Simulation summary

When FeGa2Si in P63/mmc (-1.2% biaxial strain in the (0001) plane) is calculated with HISS, the theoretical band gap is 0.00 eV. We ran revM11 on CaMgPO4F in C2/c (+1.12% shear strain between [100] and [010]) and found that its theoretical band gap is 13.54 eV. When ScMnNi4 in F-43m is calculated with PBEsol+DMFT, the theoretical band gap is 0.00 eV. We ran optB86b-vdW on C1 Ga1 Ti2 in R-3m and found that its theoretical band gap is 0.00 eV. We ran HSE on Al3PAs2 in P3m1 and found that its theoretical band gap is 2.27 eV. We ran HSE12 on Au1 Pd1 Sn2 in P-3m1 and found that its theoretical band gap is 0.00 eV. We ran r2SCAN+D3(BJ) on ordered TiNbSe0.75S0.25 in I4mm and found that its theoretical band gap is 0.00 eV. When Hg2 Mg1 Se2 Te1 in Imm2 is calculated with MGGAC, the theoretical band gap is 1.25 eV. When Ag1 Cu8 in I4/mmm ((001)-plane biaxial strain: +2.4%) is calculated with HSEsol, the theoretical band gap is 0.00 eV. When Co1 Ge1 in Pnma (-3% (010) biaxial strain, out-of-plane dimension fixed) is calculated with r2SCAN+rVV10+SOC, the theoretical band gap is 0.00 eV. In experiments on unstrained Co1 Ge1 (P213), the band gap is 0 eV (metallic, no gap). When Ni2 P2 Zr1 in I4/mmm ((100)-plane biaxial strain: +0.5%) is calculated with r2SCAN+rVV10, the theoretical band gap is 0.00 eV. When At2 Cs1 Fr1 in P4/mmm is calculated with GGA-PBEsol, the theoretical band gap is 2.66 eV.